Computed values

In1 N3 Sc1 Y1 (P3m1, #156), Hf-for-Y substitution, 1 of 4 replaced by AM05 (remark: doubtful: it includes the strain energy of another functional's geometry) → substitutional energy -0.13 eV
LaRhSi3 (I4mm), (100) surface, 4.2 Å film by DFT-PBEsol → surface formation energy 1.43 J m-2
As1 In3 P2 (P3̄m1, #164) by MACE-MPA-0 (machine-learned potential) → GH 31.81 GPa, isotropic Young's modulus in the Voigt–Reuss–Hill (VRH) scheme 83.35 GPa, stiffness matrix element C11 114.8 GPa, stiffness matrix element C12 51.17 GPa, stiffness matrix element C13 55.45 GPa, stiffness matrix element C33 104.8 GPa
Pt1 S1 Se3 Sn1 (Pm, #6), isolated sheet, 2 ML by r2SCAN+rVV10 → directional harmonic mean hole mass ⟨1/mh*⟩⁻¹ 0.418 m₀
Ga1 N1 by DFT-PBE → V/N 11.8 A^3/atom; vs experiment: volume 11.52 Å³/atom (diffraction)
HfNbC2 (R-3m), (11-20) surface, 8.0 Å film by DFT-PBE → vacuum work function 3.60 eV
Al1 Hf2 N3 Ti2 (P6₃/mmc, #194), As-for-N substitution (next to 6 Hf), As doping level: 5.56% by DFT-PBE → near-Fermi-level density of states (DOS, window half-width ≈ 0.4 eV) 0.310 states/eV per atom
ferroelectric LiTaO₃, N-for-O substitution, N doping level: 4.17% by HSE06@PBE → calculated maximum gap around the Fermi energy 2.259 eV, calculated gap between the highest occupied and lowest unoccupied levels 1.954 eV, total spin magnetic moment of the cell 1 μB, max. atomic spin moment ms 0.261 μB; vs experiment: undoped LiTaO3 (R3c): band gap 4.8 eV (powder, UV-vis diffuse reflectance)
Hf1 N3 V1 Zr1 (P3̄m1, #164) by revPBE → near-Fermi-level density of states (DOS, window half-width ≈ 0.4 eV) 0.539 states/eV per atom
Hf1 O4 V1 (I4₁md, #109) by DFT-r2SCAN → total magnetic moment per atom 0.17 μB/atom
Al1 As3 Ga3 P1 (R3m, #160), neutral P antisite on the As site (next to 1 Al and 3 Ga), vs. pure elements, 32 atoms/cell by PET-MAD-S 1.6 (machine-learned potential) → energy of formation -0.14 eV
Al4 Sr1 (I4/mmm, #139) by DFT-PBE → near-Fermi-level density of states (DOS, window half-width ≈ 0.4 eV) 0.285 states/eV per atom
Mo1 O6 Sn1 Sr1 (P312, #149), (112̄0) face, 5.3 Å thick by DFT-PBE → IP 6.96 eV
Au3 Cu3 Sn2 (Amm2, #38) by DFT (LDA) → cell parameter a 4.239 Å, length of lattice vector b 6.020 Å, c lattice constant 10.10 Å
Al1 Ga2 In3 S3 Se3, Bi-for-Se substitution in a sheet, 1 of 9 replaced by DFT-PBE → vacuum work function 4.84 eV
Ag3NbS4 (P-43m) by DFT-PBEsol → V/N 26.0 A^3/atom
Cu1 Na1 O2 (C2/m, #12), (100) face, 11.5 Å thick by PBE+U → E_vac − E_CBM 5.11 eV
hexagonal CsCdBr₃, Au-for-Cd substitution, 1 of 6 replaced by DFT-PBEsol → total spin magnetic moment of the cell 1 μB, max. atomic spin moment ms 0.351 μB
Ni, (001) face, 7.0 Å thick by vdW-DF-cx (remark: doubtful: it includes the strain energy of another functional's geometry) → surface formation energy 2.73 J m-2; vs experiment: Ni (Fm-3m): mean surface energy 2.28 J/m² (solid-vapor surface)
Ge1 Sb1 (Fm3̄m, #225), (001) face, 11.4 Å thick by optB88-vdW (remark: doubtful: it includes the strain energy of another functional's geometry) → surface formation energy 0.33 J m-2
AlHf2VO8 (I-4) by PBE0 → calculated maximum gap around the Fermi energy 3.813 eV, calculated gap between the highest occupied and lowest unoccupied levels 3.813 eV
Al2 S3 (R3̄c, #167), (101̄0) face, 7.0 Å thick by DFT-HSE06 → IP 6.94 eV
Si3 Sn1 (R3m, #160), (112̄0) face, slab thickness 8.1 Å, H-passivated by DFT-PBEsol → IP 4.67 eV
Hf1 O1 S1 (P2₁3, #198), P-for-S substitution, 1 of 8 replaced by DFT-PBEsol → substitutional energy 3.12 eV